DFT results

We ran r2SCAN on rhombohedral potassium lutetium oxide (KLuO2) (space group R-3m) and found that its E_form is -3.02 eV atom⁻¹. We ran r2SCAN on hexagonal Gd3CuAl5 intermetallic (space group P-62m) and found that its E_form is -0.48 eV atom⁻¹. We ran r2SCAN on cubic YPtCd2 intermetallic (space group Fm-3m) and found that its E_form is -0.51 eV atom⁻¹. We ran HSE06 on zircon (ZrSiO4) and found that its E_form is -3.29 eV atom⁻¹. Experiment gives it a formation enthalpy of -2034 kJ/mol. When orthorhombic Pb(OH)2 (space group Cmc21) is calculated with r²SCAN+rVV10, the E_form is -1.08 eV atom⁻¹. Measurements on Pb(OH)2 (orthorhombic) find a formation enthalpy of -514.6 kJ/mol, or -1.067 eV/atom (298 K). When monoclinic CuMn(OH)2F2 (space group Cc) is calculated with r2SCAN, the E_form is -1.65 eV atom⁻¹. When tetragonal Na3Li3B2N4 (space group P-4) (no spin) is calculated with r2SCAN, the E_form is -0.76 eV atom⁻¹. When orthorhombic cesium manganese tin telluride (Cs2MnSnTe4) (space group Fddd) is calculated with r²SCAN+rVV10, the E_form is -0.82 eV atom⁻¹. We ran r²SCAN+rVV10 on orthorhombic cesium potassium platinum selenide (CsKPt3Se4) (space group Cmme) and found that its E_form is -0.77 eV atom⁻¹. We ran r2SCAN on LuAcWO6 (space group P-31c) and found that its E_form is -3.23 eV atom⁻¹. When rhombohedral barium titanium rhenium oxide (Ba2TiReO6) (space group R-3m) is calculated with r²SCAN+U, the E_form is -2.91 eV atom⁻¹. We ran r²SCAN+rVV10 on hexagonal manganese nickel phosphide (MnNiP) (space group P-62m) and found that its E_form is -0.66 eV atom⁻¹. When monoclinic platinum aluminum iodide (PtAl2I8) (space group C2/m) is calculated with r²SCAN+rVV10, the E_form is -0.57 eV atom⁻¹. We ran r2SCAN on Mg2TiNbSn2 (space group P-4m2) and found that its E_form is -0.22 eV atom⁻¹. When rhombohedral SrTa2O3(BO3)2 (space group R32) is calculated with r2SCAN, the E_form is -3.03 eV atom⁻¹. We ran PBE on cubic IrPS (space group P213) and found that its E_form is -0.75 eV atom⁻¹.